Formula	Space group	Case	Theory	Mean atomic volume [A^3/atom]	expt.
orthorhombic AgAuCu$_{2}$Co$_{2}$Sn$_{2}$	Pmmm, orthorhombic	1 + 1 superlattice	HSE06	15	-
tetragonal CaLaTeSe	P4mm, tetragonal	4 + 4 superlattice	HSE12	30	-
scheelite-type zirconium silicate	-	-	rigid-ion Morse (force field)	10	volume = 10.09 Å³/atom (diffraction)
monoclinic Hf$_{2}$ZrSnS$_{7}$Te	Cm, monoclinic	1 + 1 superlattice	r2SCAN+D3(BJ)	24	-
trigonal Nb$_{4}$P$_{2}$BN	P$\bar{3}$m1, trigonal	1 + 1 superlattice	PET-OMat-S (machine-learned potential)	14	-
KNaNb2O6	P4/mmm	1 + 1 superlattice	PBEsol	12	-
trigonal NaCuMnTeSe	P3m1, trigonal	1 + 1 superlattice	r2SCAN	23	-
CrB-type vanadium monoboride	Cmcm, orthorhombic	-	PBEsol	9	volume = 9.16 Å³/atom (295 K, diffraction)
Ti2Co4IrPt	P4/mmm	1 + 1 superlattice	r2SCAN	12	-
tetragonal iridium nickel aluminum carbide Ir$_{2}$Ni$_{4}$Al$_{2}$C	P4/mmm, tetragonal	-	PET-OMat-S (machine-learned potential)	12	-
BaSrFe2Co2P4	C222	1 + 1 superlattice	MACE-MPA-0 (machine-learned potential)	17	-
TiCrMn	I4mm	-	HSE06	12	-
rhombohedral hafnium cobalt nickel silicide HfCoNiSi$_{3}$	R3m, rhombohedral	-	PBEsol	14	-
VTe2	P-3m1	-	rVV10	27	VTe2 (C2/m): volume = 24.47 Å³/atom (diffraction)
monoclinic ZnCdSb$_{2}$P$_{2}$	Pm, monoclinic	1 + 1 superlattice	PBEsol	21	-
tetragonal intermetallic MoWCoNi	P4/mmm, tetragonal	2 + 2 superlattice	SevenNet-l3i5 (machine-learned potential)	13	-